Simulation summary

Task: estimate the PET-OMAD-S (machine-learned potential) result for Se substituting for P (next to 3 Ga and 1 In) in In2Ga2P3As in R3m (1 in 12).
Answer: substitution energy -0.3 eV

Q: What does DFT-PBEsol give for the (001) surface of MoCrSi2 in P21 (9.4 Å film) (remark: doubtful)?
A: The work function is 4.1 eV.

Task: estimate the vdW-DF-cx result for a (10-10)-oriented slab of GaN (~11 Å thick).
Answer: ionization energy 5.6 eV

Q: What does DFT (r2SCAN) give for As replacing Sn (AsSn) in SnGe5Si2 in P3m1 (1 in every 4 substituted)?
A: The density of states within about 0.4 eV of the Fermi level is 0.153 states/eV per atom.

Q: What does DFT (r2SCAN) give for a (001) slab of β-RuP4 in P-1 (4.7 Å thin film)?
A: The surface energy is 1.5 J/m².

Q: What does hybrid DFT (HSE06) give for Sr2LaRuO6 in R-3 (remark: not the ground state)?
A: The theoretical widest gap near the Fermi level is 2.328 eV, the theoretical gap between filled and empty levels is 2.328 eV and the largest spin moment on one atom is 2.213 μB.

Task: estimate the DFT-PBEsol result for the (100) surface of RhAuPb4 in I422 (7.0 Å film).
Answer: work function 3.6 eV

Q: What does PBE+D3(BJ) give for a sheet of 3R-MoS2 in R3m (3 layers)?
A: The mean distance to the nearest neighbour is 2.400 Å, the height between the outermost atoms is 15.17 Å and the mean spacing of the layers is 6.018 Å.

Task: estimate the HSE06@PBE result for a (010) slab of BiInS3 in P2_1/m (3.9 Å thin film).
Answer: theoretical band gap 3.0 eV
When BiInS3 (Pnma) is measured, the band gap is 1.3 eV (film, 500 nm, optical absorption).

Task: estimate the DFT (r2SCAN) result for a nanosheet of MgTiO3.
Answer: ionization energy 5.4 eV

Q: What does DFT (r2SCAN) give for the (10-10) surface of δ′-NbN in P63/mmc (5.0 Å film)?
A: The mean distance to the nearest neighbour is 2.127 Å, the distance between the film's outermost nuclei is 3.823 Å and the shortest distance between two atoms is 2.118 Å.

Q: What does DFT-PBE give for Co substituting for Fe in Fe in Cmcm (under +1.5% of biaxial strain in the (10-10) plane, 12.5% Co) (remark: doubtful)?
A: The density of states within about 0.4 eV of the Fermi level is 1.550 states/eV per atom.

Task: estimate the DFT-PBEsol result for a neutral Al vacancy in ScAlCTe in R3m (28-atom cell).
Answer: mean outward shift of the defect site's first shell of neighbours 0.537 Å and largest shift of a host atom 0.537 Å

Task: estimate the DFT-PBE result for Mn2CoPtNi12 in I4/mmm.
Answer: volume 12 Å³ per atom

Q: What does DFT-PBEsol give for a (11-20) slab of γ-MoC (4.3 Å thin film)?
A: The mean distance to the nearest neighbour is 2.061 Å, the distance between the film's outermost nuclei is 2.663 Å and the shortest distance between two atoms is 2.022 Å.

Q: What does PBE+D3(BJ) give for a neutral vacant Al site (VAl) (site 2 of 3) in Ga2Al3Sb5 in Cm (supercell of 30 atoms)?
A: The theoretical widest gap near the Fermi level is 0.566 eV and the theoretical gap between filled and empty levels is 0.000 eV.